Sr2TiHfO6 (Amm2)
functional: DFT (PBE)
average volume per atom: 13.4 Å3/atom

YInAl2As4 (P4/mmm)
functional: r2SCAN meta-GGA
average volume per atom: 21.5 Å3/atom

ordered GaP0.5As0.5 (Cm)
functional: PBEsol+D3
average volume per atom: 21.4 Å3/atom

Hg4Sb (R-3m)
functional: DFT (PBEsol)
average volume per atom: 24.3 Å3/atom

CoNi3 (R-3m), +3% biaxial strain in the (0001) plane
functional: PET-OMat-S (machine-learned potential)
average volume per atom: 11.2 Å3/atom

LaIrSi3 (I4mm)
functional: DFT (PBE)
average volume per atom: 18.3 Å3/atom
measured: volume = 17.99 Å³/atom (diffraction)

FePtNi6 (Pmm2), (001) in-plane biaxial strain of +1%
functional: PET-OMat-S (machine-learned potential)
average volume per atom: 11.7 Å3/atom

CoCuHg2 (P4/mmm)
functional: DFT (PBE)
average volume per atom: 16.3 Å3/atom

TaGeSi (I4mm), (001) in-plane biaxial strain of +1.5%
functional: DFT (PBE)
average volume per atom: 16.0 Å3/atom

Co2Si (Fm-3m), spins alternating (110) planes
functional: DFT (PBE)
average volume per atom: 12.2 Å3/atom
measured: Co2Si (Pnma): volume = 10.89 Å³/atom (diffraction)

In2Ga2NSb3 (R3m)
functional: DFT (PBEsol)
average volume per atom: 26.4 Å3/atom

Ta2O5 (Cmmm), +3% axial strain in the [001] direction
functional: DFT-LDA
average volume per atom: 13.8 Å3/atom
measured: unstrained Ta2O5 (Pmmm): volume = 12.73 Å³/atom (diffraction)